With MACE-MPA-0 (machine-learned potential), we obtain for ordered Cs₀.₇₅Rb₀.₂₅O in C2 an average volume per atom of 27.4 Å^3/atom.

Calculations on ordered Cd₀.₇₅Zn₀.₂₅Te in Amm2 (-3% uniaxial deformation along [100]) with HSE06 yield an average volume per atom of 33.3 Å^3/atom.

With r2SCAN, we obtain for Ta₃B₂S in P6₃/mmc an average volume per atom of 13.3 Å^3/atom.

With r2SCAN, we obtain for Cu₃Pt in Pmm2 an average volume per atom of 12.6 Å^3/atom.

Calculations on La4Co3IrGe4 in I-42m with PET-OMat-S (machine-learned potential) yield an average volume per atom of 21.3 Å^3/atom.

With HSE06, we obtain for ordered Hg₀.₄Mg₀.₆S₀.₄Te₀.₆ in Imm2 an average volume per atom of 29.7 Å^3/atom.

With LDA, we obtain for InSnSb in F4̄3m an average volume per atom of 30.5 Å^3/atom.

With PBEsol, we obtain for RbCsPtC₂ in P3m1 an average volume per atom of 26.9 Å^3/atom.

With HISS, we obtain for LaPt₂Mg₂ in P4/mmm an average volume per atom of 21.2 Å^3/atom.

With optB88-vdW, we obtain for titanium nitride bromide (TiNBr) in R3̄m (-3% uniaxial deformation along [112̄0]) an average volume per atom of 16.3 Å^3/atom. In experiments on unstrained TiNBr (Pmmn), the volume is 18.26 Å³/atom (diffraction).

With LDA, we obtain for CaCuAl in P4/nmm an average volume per atom of 19.5 Å^3/atom.

Calculations on rhenium diboride (ReB₂) in R3̄m with rev-vdW-DF2 yield an average volume per atom of 8.9 Å^3/atom. Measurements on ReB2 (P63/mmc) find a volume of 9.08 Å³/atom (diffraction).

Calculations on Mg3Y6Cu2Ni in Cmmm with r²SCAN+rVV10 yield an average volume per atom of 23.9 Å^3/atom.

Calculations on LaAg₂GeSi in I4mm with HISS yield an average volume per atom of 20.3 Å^3/atom.

Calculations on BeZnPb2As4 in I-42m with r2SCAN yield an average volume per atom of 25.1 Å^3/atom.

Calculations on ordered CdS₀.₈Te₀.₂ in P3m1 with PBEsol (remark: doubtful: two programs disagree under PBEsol) yield an average volume per atom of 26.4 Å^3/atom.